Relaxed structures from a DFT study of Mo on Zr's site in PbZrO3 (Pbam)

They can include metastable forms and reference structures, such as a clean host or a free molecule. Learned potentials proposed many of the starting structures, and made any amorphous part.

A periodic cell (MoO96Pb32Zr31, charge -3, atomic moments summing to 1 μB), relaxed in r2SCAN:
160
Lattice="0 11.8259 -8.2202 0 -11.8259 -8.2202 -11.8314 0 -8.2202" pbc="T T T"
O -8.893 0.034 -22.422
O -11.802 2.799 -22.077
O -10.529 -1.827 -20.549
Pb -10.506 1.655 -20.507
O -11.815 0.028 -18.893
O -5.916 -0.009 -18.885
O -11.781 5.946 -18.681
O -11.77 -5.875 -18.622
O -8.81 -0.055 -18.596
O -11.705 2.849 -18.573
Zr -10.287 -1.456 -18.485
Zr -7.432 1.483 -18.494
Zr -10.393 4.442 -18.526
O -5.708 2.785 -18.401
O -9.093 -3.124 -18.333
O -8.734 3.048 -18.296
O -6.087 -2.809 -18.243
O -9.887 -6.808 -16.515
O -7.681 -4.733 -16.477
Pb -7.652 4.396 -16.468
O -10.088 4.696 -16.462
Pb -7.598 -7.331 -16.408
Pb -10.077 -4.426 -16.371
Pb -7.104 -1.518 -16.408
O -10.654 -1.127 -16.442
O -4.762 -1.057 -16.446
O -7.051 1.236 -16.439
Pb -4.653 1.528 -16.413
O -7.679 7.033 -16.45
Pb -10.089 7.574 -16.448
O -10.572 10.427 -16.429
Pb -10.479 -9.871 -16.323
Pb -10.556 1.428 -16.329
O -3.044 -2.971 -14.728
O -5.998 -2.925 -14.727
O -8.625 -8.733 -14.628
Mo -10.458 -7.527 -14.58
O -8.959 -2.996 -14.636
O -8.574 3.173 -14.623
O -9.02 8.753 -14.584
O -11.519 2.731 -14.522
O -5.591 2.674 -14.465
O -2.619 3.27 -14.504
Zr -4.486 -7.362 -14.383
Zr -7.345 -4.431 -14.394
Zr -4.407 -1.488 -14.372
O -9.019 0.148 -14.352
Zr -7.427 1.455 -14.35
Zr -10.396 4.468 -14.399
Zr -4.428 4.452 -14.391
Zr -7.317 7.381 -14.396
Zr -10.288 10.402 -14.377
O -6.016 -6.002 -14.311
Zr -10.302 -1.477 -14.342
O -3.172 0.157 -14.319
Zr -1.545 1.396 -14.329
O -8.969 -5.886 -14.167
O -6.037 5.779 -14.176
O -3.052 -5.814 -14.056
O -0.091 -0.058 -14.079
O -3.143 6.093 -14.137
O -6.072 -0.132 -14.042
O -8.893 5.926 -14.015
Pb -7.787 -7.415 -12.531
Pb -1.519 4.165 -12.488
Pb -7.612 4.493 -12.469
O -10.148 -7.652 -12.402
O -4.302 -7.696 -12.356
Pb -10.053 -4.615 -12.373
O -7.556 -4.151 -12.359
Pb -4.623 1.558 -12.397
Pb -4.736 -10.22 -12.25
O -7.266 -10.015 -12.34
O -1.644 -4.073 -12.316
O -10.513 -1.823 -12.316
O -4.557 -1.815 -12.332
Pb -10.668 1.594 -12.317
O -1.846 1.705 -12.271
O -7.346 1.808 -12.31
O -10.147 4.056 -12.345
O -4.312 4.053 -12.309
Pb -4.114 7.348 -12.271
Pb -9.995 7.438 -12.328
O -7.503 7.753 -12.35
O -4.548 9.979 -12.313
Pb -7.07 10.413 -12.271
Pb -1.824 -7.518 -12.222
Pb -4.136 -4.493 -12.207
Pb -1.125 -1.526 -12.237
Pb -7.097 -1.418 -12.194
O -8.871 -5.924 -10.651
O -8.808 5.898 -10.743
O -2.964 -5.897 -10.628
O -5.921 -0.026 -10.632
O -3.018 5.976 -10.555
O -5.859 -5.866 -10.47
O -8.761 -0.096 -10.466
O -5.916 5.901 -10.407
O -2.808 -8.765 -10.299
Zr -7.337 -4.479 -10.299
Zr -1.407 -4.471 -10.257
Zr -4.379 -1.479 -10.262
Zr -10.266 -1.43 -10.257
Zr -1.526 1.428 -10.258
Zr -7.431 1.486 -10.262
Zr -4.453 4.438 -10.292
Zr -10.323 4.491 -10.308
Zr -1.42 7.332 -10.268
Zr -7.315 7.391 -10.296
Zr -4.351 10.382 -10.263
Zr -1.493 -10.329 -10.208
Zr -4.459 -7.381 -10.211
O -2.922 -0.077 -10.25
O -11.626 2.874 -10.176
O -9.065 -3.112 -10.055
O -3.192 -3.137 -10.054
O -6.142 -2.81 -10.074
O -0.242 -2.76 -10.104
O -0.215 8.997 -10.051
O -5.745 2.817 -10.026
O -3.11 8.786 -9.964
O -8.76 3.018 -9.872
O -2.81 3.04 -9.917
O -1.25 -10.324 -8.158
O -4.464 -7.237 -8.203
O -1.681 -4.601 -8.219
Pb -1.225 -1.618 -8.153
Pb -7.109 -1.524 -8.222
O -4.756 -1.152 -8.211
O -7.041 1.079 -8.217
O -1.109 1.243 -8.197
Pb -4.649 1.517 -8.247
Pb -1.758 4.34 -8.214
O -4.121 4.748 -8.208
O -1.722 7.051 -8.209
Pb -4.135 7.433 -8.203
Pb -1.167 10.196 -8.189
Pb -4.095 -4.395 -8.118
Pb -1.15 -7.477 -7.946
O -3.049 -2.975 -6.463
O -5.987 -2.931 -6.454
O -0.1 -2.886 -6.391
O -5.664 2.76 -6.372
O -2.697 3.143 -6.367
O -0.153 8.944 -6.39
Zr -7.401 1.44 -6.181
Zr -1.414 -4.46 -6.122
Zr -4.379 -1.454 -6.136
O -3.024 0.08 -6.068
Zr -1.522 1.441 -6.147
Zr -1.429 7.349 -6.131
O -0.176 -6.041 -6.044
O -0.028 5.862 -6.008
O -5.981 -0.093 -5.782
O -0.069 -0.073 -5.835
O -1.683 -4.081 -4.091
O -1.293 1.8 -4.112
Pb -1.131 -1.458 -4
O -0.025 -0.033 -2.366
O -2.938 0.024 -2.159

A periodic cell (MoO96Pb32Zr31, charge -1, atomic moments summing to 2.7 μB), relaxed in r2SCAN:
160
Lattice="0 11.8259 -8.2202 0 -11.8259 -8.2202 -11.8314 0 -8.2202" pbc="T T T"
O -8.866 -0.02 -22.448
Pb -10.694 1.544 -20.608
O -10.513 -1.854 -20.548
O -10.268 4.102 -20.529
O -5.919 -0.002 -18.878
O -8.864 -0.018 -18.632
Zr -10.421 -7.377 -18.493
Zr -10.301 -1.469 -18.495
Zr -7.457 1.459 -18.495
Zr -10.425 4.437 -18.499
O -11.65 -9.014 -18.253
O -8.688 3.092 -18.264
O -9.083 -3.11 -18.249
O -6.121 -2.817 -18.248
O -11.656 2.812 -18.229
O -5.724 2.81 -18.246
O -10.09 -7.078 -16.463
Pb -10.619 -10.223 -16.387
Pb -7.716 -7.44 -16.417
O -7.699 -4.789 -16.44
Pb -10.097 -4.441 -16.404
Pb -7.141 -1.539 -16.436
O -10.666 -1.132 -16.438
O -4.745 -1.138 -16.439
O -7.096 1.133 -16.439
O -1.192 1.127 -16.445
Pb -10.626 1.517 -16.435
Pb -4.704 1.526 -16.439
Pb -7.673 4.387 -16.443
O -10.052 4.776 -16.434
O -7.701 7.041 -16.437
Pb -10.094 7.443 -16.445
O -11.667 -9.032 -14.617
O -8.734 -8.773 -14.592
O -9.061 -3.089 -14.642
O -3.162 -3.1 -14.627
O -6.116 -2.819 -14.632
O -11.647 2.813 -14.633
O -5.726 2.809 -14.632
O -8.684 3.091 -14.629
O -2.772 3.101 -14.622
O -9.073 8.724 -14.631
Zr -7.457 -10.364 -14.383
Mo -10.355 -7.389 -14.382
Zr -4.502 -7.383 -14.38
Zr -7.343 -4.45 -14.374
Zr -10.299 -1.476 -14.379
Zr -4.381 -1.464 -14.38
Zr -7.457 1.463 -14.382
Zr -1.527 1.478 -14.389
Zr -10.416 4.443 -14.381
Zr -4.5 4.441 -14.38
Zr -7.347 7.373 -14.382
Zr -10.3 10.358 -14.383
O -5.913 -5.911 -14.234
O -8.877 -0.005 -14.229
O -2.967 0.003 -14.229
O -5.919 5.913 -14.235
O -8.891 -5.894 -14.032
O -2.967 -5.917 -13.997
O -5.922 -0.004 -14.002
O -0.012 -0.014 -14.005
O -8.878 5.907 -13.999
O -2.963 5.908 -14.008
Pb -10.081 -4.526 -12.377
Pb -1.749 4.457 -12.374
Pb -4.767 -10.363 -12.327
O -7.242 -9.994 -12.326
O -4.29 -7.759 -12.326
Pb -7.78 -7.405 -12.347
Pb -1.812 -7.385 -12.319
Pb -4.127 -4.453 -12.328
O -7.55 -4.083 -12.331
O -1.644 -4.072 -12.331
O -10.516 -1.853 -12.329
O -4.597 -1.841 -12.328
Pb -7.081 -1.47 -12.324
Pb -1.155 -1.452 -12.324
Pb -10.682 1.46 -12.319
Pb -4.759 1.466 -12.326
O -7.242 1.835 -12.332
O -1.337 1.843 -12.323
O -10.206 4.064 -12.334
O -4.293 4.069 -12.332
Pb -7.73 4.437 -12.319
Pb -10.039 7.384 -12.324
Pb -4.106 7.376 -12.341
O -7.555 7.75 -12.329
O -4.599 9.984 -12.329
Pb -7.081 10.357 -12.333
O -2.972 -5.91 -10.665
O -5.921 -0.003 -10.656
O -0.007 -0.005 -10.655
O -8.879 5.907 -10.656
O -2.96 5.908 -10.657
O -8.888 -5.909 -10.65
O -8.87 -0.012 -10.451
O -5.924 -5.918 -10.418
O -0.015 -5.912 -10.45
O -2.969 -0.003 -10.424
O -5.923 5.908 -10.424
O -0.013 5.914 -10.408
Zr -1.541 -10.363 -10.274
Zr -4.495 -7.381 -10.266
Zr -7.353 -4.452 -10.285
Zr -1.432 -4.446 -10.28
Zr -10.297 -1.47 -10.275
Zr -4.388 -1.471 -10.274
Zr -7.459 1.464 -10.279
Zr -1.538 1.459 -10.272
Zr -4.491 4.444 -10.287
Zr -7.348 7.376 -10.273
Zr -1.434 7.378 -10.267
Zr -4.388 10.357 -10.275
O -8.681 3.095 -10.051
O -2.762 -8.727 -10.029
O -9.058 -3.083 -9.998
O -3.161 -3.101 -10.028
O -6.121 -2.817 -10.033
O -0.206 -2.818 -10.027
O -5.721 2.806 -10.038
O -2.778 3.08 -10.008
O -3.163 8.726 -10.029
O -0.202 9.009 -10.025
Pb -1.704 -7.447 -8.184
O -4.134 -7.054 -8.215
O -1.782 -4.788 -8.224
Pb -4.166 -4.392 -8.205
Pb -7.139 -1.54 -8.222
Pb -1.221 -1.541 -8.21
O -10.658 -1.146 -8.218
O -4.747 -1.14 -8.219
O -7.106 1.141 -8.222
O -1.183 1.122 -8.212
Pb -4.71 1.534 -8.225
Pb -1.756 4.376 -8.221
O -4.144 4.773 -8.218
O -1.798 7.045 -8.213
Pb -4.185 7.437 -8.214
Pb -1.211 10.304 -8.215
O -3.158 -3.099 -6.405
O -6.119 -2.819 -6.407
O -0.191 -2.816 -6.411
O -5.738 2.816 -6.407
O -2.776 3.088 -6.411
O -0.197 9.001 -6.412
Zr -1.392 -4.48 -6.158
Zr -4.383 -1.474 -6.163
Zr -1.541 1.462 -6.158
Zr -1.43 7.379 -6.159
O -0.001 -5.907 -5.997
O -2.967 -0.002 -6.01
O -0.008 5.91 -6.009
O -5.924 -0.005 -5.779
O -0.004 -0.002 -5.777
O -1.632 -4.083 -4.102
Pb -1.157 -1.48 -4.11
O -1.333 1.839 -4.11
O -0.012 -0.011 -2.448
O -2.97 -0.002 -2.207

A periodic cell (MoO96Pb32Zr31, charge +1, atomic moments summing to 0.9 μB), relaxed in r2SCAN:
160
Lattice="0 11.8259 -8.2202 0 -11.8259 -8.2202 -11.8314 0 -8.2202" pbc="T T T"
O -8.851 -0.013 -22.438
O -11.778 0.082 -22.227
O -10.279 4.189 -20.605
O -10.512 -1.834 -20.55
Pb -10.656 1.445 -20.487
O -11.813 0.015 -18.889
O -5.923 0 -18.876
O -8.882 0.009 -18.66
O -11.829 5.926 -18.615
Zr -10.41 -7.379 -18.481
Zr -10.29 -1.477 -18.485
Zr -7.446 1.463 -18.494
Zr -10.417 4.452 -18.508
O -11.625 2.807 -18.273
O -8.669 3.119 -18.328
O -9.066 -3.099 -18.25
O -6.111 -2.818 -18.238
O -5.718 2.813 -18.242
Pb -10.579 -10.35 -16.503
Pb -7.674 -7.429 -16.411
O -10.106 -7.064 -16.379
O -7.709 -4.796 -16.433
Pb -10.103 -4.415 -16.424
Pb -7.132 -1.524 -16.443
O -10.65 -1.14 -16.436
O -4.754 -1.137 -16.431
O -7.101 1.146 -16.438
Pb -10.625 1.528 -16.433
Pb -4.703 1.533 -16.442
Pb -7.667 4.388 -16.442
O -10.06 4.748 -16.444
O -7.694 7.037 -16.439
Pb -10.087 7.425 -16.434
O -11.534 -8.784 -14.594
O -8.747 -8.711 -14.56
O -9.082 -3.131 -14.62
O -3.151 -3.086 -14.63
O -6.111 -2.841 -14.624
O -0.204 -2.789 -14.626
O -11.637 2.807 -14.611
O -5.705 2.805 -14.615
O -8.678 3.097 -14.611
O -2.711 3.111 -14.602
O -9.06 8.736 -14.63
Zr -7.464 -10.348 -14.373
Mo -10.372 -7.386 -14.381
Zr -4.504 -7.374 -14.377
Zr -7.342 -4.439 -14.384
Zr -10.29 -1.475 -14.378
Zr -4.39 -1.473 -14.379
Zr -1.557 1.424 -14.364
Zr -7.453 1.465 -14.376
Zr -10.412 4.444 -14.376
Zr -4.477 4.44 -14.377
Zr -7.331 7.372 -14.379
Zr -10.289 10.363 -14.378
O -11.749 -5.95 -14.259
O -5.954 -5.934 -14.236
O -8.869 -0.012 -14.226
O -2.959 0.009 -14.234
O -11.83 5.92 -14.233
O -5.9 5.91 -14.236
O -8.961 -6.009 -14.101
O -2.968 -5.903 -14
O -5.928 -0.013 -13.99
O -8.873 5.91 -14.01
O -2.931 5.909 -14.011
Pb -4.754 -10.365 -12.333
O -7.218 -9.967 -12.326
O -4.295 -7.752 -12.327
Pb -7.717 -7.423 -12.29
Pb -1.807 -7.384 -12.328
Pb -10.057 -4.467 -12.309
Pb -4.12 -4.449 -12.321
O -7.594 -4.139 -12.344
O -1.635 -4.062 -12.327
O -10.515 -1.861 -12.323
O -4.593 -1.837 -12.327
Pb -7.063 -1.459 -12.31
Pb -1.143 -1.501 -12.302
Pb -10.682 1.48 -12.325
Pb -4.772 1.48 -12.313
O -7.246 1.841 -12.321
O -1.301 1.865 -12.336
O -10.209 4.087 -12.316
O -4.276 4.077 -12.326
Pb -7.718 4.446 -12.323
Pb -1.769 4.425 -12.326
Pb -10.025 7.376 -12.323
Pb -4.092 7.377 -12.342
O -7.552 7.73 -12.325
O -4.587 9.996 -12.325
Pb -7.072 10.357 -12.347
O -2.964 -5.905 -10.659
O -8.888 -5.914 -10.641
O -5.931 -0.007 -10.644
O -8.881 5.904 -10.621
O -2.96 5.92 -10.643
O -5.932 -5.935 -10.426
O -0.009 -5.92 -10.422
O -8.902 0.024 -10.391
O -2.952 -0.005 -10.434
O -5.922 5.906 -10.414
Zr -1.535 -10.358 -10.271
Zr -4.49 -7.382 -10.27
Zr -7.34 -4.455 -10.277
Zr -1.424 -4.45 -10.274
Zr -10.298 -1.479 -10.279
Zr -4.376 -1.468 -10.272
Zr -7.454 1.477 -10.265
Zr -1.538 1.466 -10.276
Zr -4.49 4.451 -10.276
Zr -7.338 7.379 -10.269
Zr -1.427 7.376 -10.268
Zr -4.384 10.36 -10.271
O -6.118 -2.822 -10.053
O -11.611 2.792 -10.052
O -2.753 -8.722 -10.042
O -9.073 -3.109 -10.032
O -3.152 -3.098 -10.024
O -0.207 -2.799 -10.047
O -5.72 2.813 -10.029
O -8.691 3.098 -10.007
O -2.759 3.096 -10.031
O -3.147 8.737 -10.028
O -0.191 9.009 -10.003
O -1.133 -10.605 -8.188
Pb -1.722 -7.449 -8.221
O -4.118 -7.065 -8.214
O -1.766 -4.78 -8.216
Pb -4.154 -4.389 -8.2
Pb -7.125 -1.528 -8.213
Pb -1.216 -1.542 -8.197
O -4.739 -1.152 -8.217
O -10.649 -1.107 -8.217
O -1.172 1.144 -8.222
O -7.115 1.155 -8.207
Pb -4.714 1.538 -8.202
Pb -1.75 4.384 -8.21
O -4.133 4.772 -8.214
O -1.786 7.055 -8.21
Pb -4.174 7.439 -8.22
Pb -1.213 10.287 -8.233
O -3.123 -3.101 -6.391
O -6.105 -2.819 -6.398
O -0.179 -2.839 -6.414
O -5.749 2.834 -6.416
O -2.776 3.089 -6.399
Zr -1.382 -4.484 -6.158
Zr -4.373 -1.475 -6.159
Zr -1.538 1.464 -6.159
Zr -1.424 7.385 -6.16
O -2.958 -0.004 -6.016
O -5.921 0.012 -5.788
O -0.004 -0.019 -5.785
O -1.597 -4.089 -4.109
Pb -1.159 -1.475 -4.114
O -1.33 1.824 -4.103
O -0.002 -0.005 -2.41
O -2.96 0.006 -2.166

A periodic cell (MoO48Pb16Zr15, charge -4, atomic moments summing to 1.9 μB), relaxed in r2SCAN with forces of up to 0.16 eV/Å left:
80
Lattice="-5.9157 0 8.2202 5.9157 0 8.2202 0 11.8259 0" pbc="T T T"
O -0.217 9.079 1.867
O 0.177 2.809 2.116
Mo 1.476 4.449 2.053
Zr -1.366 7.39 2.066
O -0.033 0.008 2.402
O -0.142 5.8 2.404
Pb -1.636 4.541 3.94
Pb 1.157 1.646 4.004
O 1.682 4.168 4.12
Pb 1.802 7.312 4.082
O -1.54 7.816 4.086
O 1.294 10.037 4.121
Pb -1.138 10.375 4.056
O -1.455 1.739 4.15
O -2.906 5.924 5.495
O 2.936 5.982 5.839
O -0.089 11.75 5.882
O -0.036 5.901 5.954
O -3.03 0.088 6.12
O 2.909 0.052 6.099
Zr 1.524 10.383 6.145
Zr -1.543 1.48 6.176
Zr 4.381 1.485 6.151
Zr -4.419 4.47 6.151
Zr 1.398 4.46 6.178
Zr -1.472 7.414 6.168
Zr -4.348 10.355 6.201
O 0.235 2.763 6.272
O -3.011 8.851 6.261
O 3.172 3.151 6.363
O -0.097 8.941 6.439
O -2.831 3.079 6.54
O 2.829 8.804 6.477
O -1.125 1.146 8.226
O 4.716 1.387 8.224
Pb 1.214 1.507 8.216
Pb -4.688 1.828 8.229
O -5.07 4.218 8.21
Pb 4.267 4.381 8.24
O 1.664 4.745 8.221
O 4.203 7.064 8.232
Pb 1.77 7.485 8.215
Pb -1.175 10.268 8.2
Pb 4.772 10.332 8.191
O -4.713 10.656 8.236
O 1.174 10.718 8.226
Pb -1.889 4.563 8.291
O -1.546 7.207 8.26
Pb -4.226 6.629 8.391
O -2.885 3.036 10.019
O 2.795 8.772 10.02
O 3.159 3.15 10.079
O -0.117 9.013 10.055
O 0.227 2.756 10.174
O -3.07 8.781 10.2
O 2.936 0.047 10.331
Zr -1.557 1.485 10.258
Zr 4.387 1.494 10.296
Zr 1.399 4.459 10.27
Zr -1.402 7.438 10.316
Zr -4.35 10.338 10.253
Zr 1.532 10.397 10.299
O -2.985 0.022 10.384
O 0.061 5.98 10.554
O 2.932 5.965 10.63
O -0.063 11.783 10.592
O -2.836 5.915 10.838
O -1.435 1.726 12.307
O 1.619 4.058 12.312
Pb 1.791 7.366 12.261
O 1.313 10.09 12.34
Pb -1.137 10.44 12.347
Pb 1.155 1.622 12.359
Pb -1.775 4.487 12.436
O -1.573 7.813 12.389
O -0.033 5.877 14.132
O -0.092 11.77 14.097
O 0.239 2.73 14.324
Zr -1.38 7.411 14.394
O -0.161 9.025 14.629

A periodic cell (MoO96Pb32Zr31, charge -4, atomic moments summing to 1.9 μB), relaxed in r2SCAN:
160
Lattice="0 11.8259 -8.2202 0 -11.8259 -8.2202 -11.8314 0 -8.2202" pbc="T T T"
O -11.627 2.772 -22.566
O -8.889 0.027 -22.453
O -10.564 -1.777 -20.568
Pb -10.673 1.606 -20.647
O -10.147 4.128 -20.519
O -5.951 -0.034 -18.842
O -8.898 0.002 -18.575
Zr -10.352 -7.355 -18.513
Zr -7.414 -4.434 -18.487
O -9 -3.046 -18.494
Zr -10.295 -1.506 -18.484
Zr -7.466 1.444 -18.491
Zr -10.41 4.456 -18.491
O -6.09 -2.833 -18.324
O -11.648 2.83 -18.251
O -5.718 2.796 -18.27
O -8.693 3.082 -18.207
O -10.945 -7.612 -16.455
Pb -7.125 -1.626 -16.451
Pb -10.624 -10.006 -16.403
Pb -7.771 -7.259 -16.397
O -7.437 -4.493 -16.391
O -10.649 -1.176 -16.433
O -4.768 -1.177 -16.429
O -7.073 1.12 -16.433
Pb -10.613 1.484 -16.449
Pb -4.732 1.502 -16.436
Pb -7.668 4.398 -16.437
O -10.059 4.798 -16.443
O -7.695 7.064 -16.432
Pb -10.083 7.505 -16.447
Pb -10.135 -5.179 -16.264
O -8.69 3.077 -14.691
O -8.766 -8.762 -14.629
O -3.151 -3.087 -14.629
O -11.653 2.824 -14.649
O -5.734 2.803 -14.611
O -9.051 8.759 -14.602
O -6.107 -2.735 -14.505
O -2.732 3.171 -14.497
Zr -7.463 -10.326 -14.391
Mo -10.362 -7.385 -14.37
Zr -4.502 -7.372 -14.381
O -9.023 -3.096 -14.404
Zr -10.281 -1.522 -14.389
Zr -4.369 -1.45 -14.359
Zr -7.461 1.45 -14.376
Zr -1.542 1.475 -14.368
Zr -10.414 4.444 -14.393
Zr -4.5 4.437 -14.386
Zr -7.321 7.406 -14.39
Zr -10.303 10.406 -14.39
Zr -7.311 -4.4 -14.337
O -8.868 -0.028 -14.284
O -3 0.056 -14.282
O -11.823 5.918 -14.216
O -5.939 5.904 -14.229
O -5.825 -5.834 -14.131
O -0.058 -0.026 -14.067
O -2.954 -5.92 -13.982
O -5.917 0.014 -13.995
O -8.86 5.914 -14.043
O -3.035 5.969 -13.998
O -8.737 -5.921 -13.804
Pb -1.681 4.468 -12.482
Pb -4.786 -10.307 -12.396
Pb -10.001 -4.47 -12.373
Pb -7.083 -1.439 -12.373
O -10.162 4.011 -12.381
Pb -7.647 4.524 -12.428
Pb -10.043 7.414 -12.382
O -7.424 7.774 -12.373
O -7.293 -10.049 -12.316
O -4.276 -7.746 -12.327
Pb -1.785 -7.396 -12.251
Pb -7.699 -7.339 -12.262
Pb -4.141 -4.49 -12.344
O -1.63 -4.063 -12.331
O -7.453 -4.016 -12.258
O -10.543 -1.795 -12.306
O -4.56 -1.81 -12.307
Pb -1.133 -1.433 -12.257
Pb -4.779 1.527 -12.256
Pb -10.662 1.556 -12.252
O -7.304 1.794 -12.32
O -1.381 1.782 -12.3
O -4.374 4.103 -12.316
Pb -4.14 7.349 -12.32
O -4.57 10.003 -12.332
Pb -7.089 10.349 -12.272
O -8.846 5.913 -10.977
O -2.986 -5.873 -10.651
O -0.058 -5.979 -10.569
O -8.848 -5.896 -10.61
O -5.958 -0.033 -10.621
O -0.034 -0.017 -10.604
O -3.02 5.947 -10.619
O -5.901 -5.905 -10.433
O -3 0.038 -10.374
O -8.909 0.06 -10.412
O -5.988 5.869 -10.414
O -0.02 5.901 -10.434
Zr -1.538 -10.36 -10.292
Zr -4.484 -7.39 -10.251
Zr -1.399 -4.448 -10.286
Zr -4.383 -1.468 -10.267
Zr -10.292 -1.428 -10.269
Zr -1.533 1.476 -10.269
O -11.565 2.717 -10.345
Zr -4.511 4.46 -10.28
Zr -1.434 7.373 -10.276
Zr -4.379 10.369 -10.282
Zr -7.313 -4.423 -10.25
Zr -7.449 1.501 -10.248
O -2.713 -8.664 -10.123
O -0.224 -2.787 -10.109
O -5.666 2.735 -10.134
O -3.115 -3.068 -9.969
O -9.029 -3.047 -10.012
O -8.695 3.123 -9.957
O -3.121 8.769 -9.996
O -0.158 8.949 -9.964
O -6.043 -2.838 -9.929
O -2.806 3.071 -9.944
O -1.211 -10.41 -8.218
Pb -1.603 -7.457 -8.187
O -4.24 -7.118 -8.214
O -1.721 -4.807 -8.216
Pb -4.142 -4.389 -8.209
Pb -7.116 -1.489 -8.216
Pb -1.195 -1.526 -8.202
O -10.627 -1.191 -8.217
O -4.73 -1.062 -8.212
O -7.069 1.145 -8.207
O -1.169 1.115 -8.221
Pb -4.659 1.511 -8.218
Pb -1.763 4.371 -8.222
O -4.143 4.808 -8.202
O -1.795 7.042 -8.21
Pb -4.184 7.443 -8.237
Pb -1.152 10.279 -8.236
O -6.051 -2.84 -6.492
O -2.78 3.087 -6.452
O -0.173 8.969 -6.462
O -3.125 -3.073 -6.445
O -0.224 -2.8 -6.286
Zr -4.388 -1.464 -6.158
Zr -1.523 1.463 -6.171
O -5.668 2.746 -6.244
Zr -1.429 7.379 -6.153
Zr -1.392 -4.476 -6.15
O -2.997 0.032 -6.055
O -0.21 -6.094 -5.809
O -5.961 -0.042 -5.794
O -0.037 -0.036 -5.841
Pb -1.131 -1.46 -4.191
O -1.665 -4.082 -4.092
O -1.389 1.776 -4.138
O -0.082 -0.068 -2.361
O -3.014 0.053 -2.137

A periodic cell (MoO48Pb16Zr15, charge -3, atomic moments summing to 1 μB), relaxed in r2SCAN with forces of up to 0.27 eV/Å left:
80
Lattice="-5.9157 0 8.2202 5.9157 0 8.2202 0 11.8259 0" pbc="T T T"
O -0.267 9.107 1.878
Zr -1.397 7.387 2.045
O 0.225 2.83 2.072
O 0.136 6.087 2.119
O 0.025 0.011 2.39
Pb 1.305 1.803 3.865
Pb -1.743 4.437 3.948
O 1.697 4.199 4.034
Pb 1.733 7.225 4.041
Pb -1.113 10.417 4.015
O -1.458 1.813 4.119
O -1.59 7.655 4.108
O 1.316 10 4.101
O 2.987 5.93 5.805
O -2.939 5.877 5.945
O 0.057 5.939 5.934
O -0.109 11.695 5.876
O 2.959 0.001 6.104
O -2.997 0.068 6.054
Zr -1.502 1.48 6.144
Zr 4.402 1.462 6.12
Zr 1.419 4.449 6.143
Zr 1.541 10.374 6.113
O 0.277 2.745 6.216
Zr -1.408 7.374 6.209
O -3.023 8.794 6.182
Zr -4.324 10.355 6.195
O 3.196 3.135 6.296
O -2.804 3.06 6.549
O 2.834 8.784 6.462
O -0.061 8.905 6.49
O -5.02 4.097 8.122
Pb -1.144 10.317 8.137
O -1.066 1.135 8.198
O 4.743 1.367 8.197
Pb 1.253 1.533 8.174
Pb -4.647 1.769 8.223
Pb 4.274 4.391 8.223
O 1.707 4.673 8.192
O 4.191 7.077 8.205
Pb 1.767 7.489 8.185
Pb 4.759 10.299 8.167
O -4.704 10.607 8.215
O 1.202 10.74 8.212
O -1.671 7.117 8.254
Pb -1.847 4.491 8.368
Pb -4.267 7.056 8.47
Mo -4.266 4.535 10.036
O 2.761 8.725 10.029
O -0.141 9.019 9.991
O -2.864 2.887 10.06
O 3.195 3.123 10.077
O -3.214 8.599 10.129
O 0.245 2.767 10.179
Zr 1.426 4.459 10.241
Zr -4.345 10.317 10.246
Zr -1.497 1.414 10.25
Zr 4.434 1.487 10.266
Zr -1.363 7.424 10.314
Zr 1.557 10.39 10.264
O -2.873 11.7 10.322
O 3.019 11.814 10.347
O 0.063 5.948 10.456
O 3.024 5.876 10.565
O 0.023 11.779 10.618
O -2.817 5.899 10.794
Pb 1.204 1.558 12.347
O -1.437 1.656 12.287
O 1.759 4.082 12.31
O -1.525 7.783 12.348
O 1.337 9.991 12.314
Pb -1.8 4.429 12.399
Pb 1.88 7.503 12.413
Pb -1.11 10.394 12.372
O -0.029 11.758 14.045
O 0.236 2.705 14.218
O 0.01 5.889 14.204
Zr 1.461 4.427 14.358
Zr -1.384 7.4 14.367
O -0.175 9.037 14.558
